Experimentally, NdTl (Pm-3m) has a volume of 28.49 Å³/atom (diffraction). B2 NdTl was studied in r²SCAN, where its atomic volume equals 29.3 Å^3/atom.

Within r²SCAN, Sr3VO6 (space group Cmc2_1, No. 36) is found to have an atomic volume of 16.7 Å^3/atom.

Within r²SCAN, ullmannite-type PdSbS (space group P213) is found to have an atomic volume of 20.3 Å^3/atom.

In the lab, CoP2O6 (C2/c) shows a volume of 11.84 Å³/atom (diffraction). Within r2SCAN+U, CoP2O6 (space group C2/c) is found to have an atomic volume of 11.9 Å^3/atom.

Within r2SCAN+rVV10, Ge4Te3Se (space group P2/c) is found to have an atomic volume of 25.9 Å^3/atom.

Within r2SCAN+U, FeTiTaO6 (space group P42nm) is found to have an atomic volume of 10.9 Å^3/atom.

AgMg2GaSe4 (space group I-42m, No. 121) was studied in r2SCAN+rVV10, where its atomic volume equals 25.2 Å^3/atom.

Experimentally, AmOBr (P4/nmm) has a volume of 20.20 Å³/atom (diffraction). Within r2SCAN+rVV10, AmOBr (space group P4/nmm, No. 129) is found to have an atomic volume of 20.6 Å^3/atom.